First-principles data

compound & symmetry & lab value & functional & result \\
\hline
Cu2(AsO4)F & C2/c & - & r2SCAN & maximum altermagnetic spin splitting 0.21 eV; mean altermagnetic spin-splitting energy ⟨ΔE⟩ 0.047 eV; energy by which the lowest altermagnetic ordering is favored over its best non-AM competitor 1.3 meV per magnetic atom \\
Mn3O4F & Cmcm & - & r2SCAN+U & largest local moment 3.32 μ_B; spontaneous magnetization 0.00 T; energy gain of the FM state over the most stable alternative spin configuration -44 meV per magnetic atom \\
Cu3SbS3 & R3c & - & r2SCAN & K_0 43 GPa \\
anti-La2O3-type trimagnesium dinitride & - & Mg3N2 (Ia-3): band gap 2.8 eV; Mg3N2 (cubic, Ia-3): density 2.71 g/cm³ (298 K) & HSE06 & computed lowest direct bandgap 2.84 eV; crystallographic density D_x 2.95 g/cc; energy relative to competing phases 132 meV/atom \\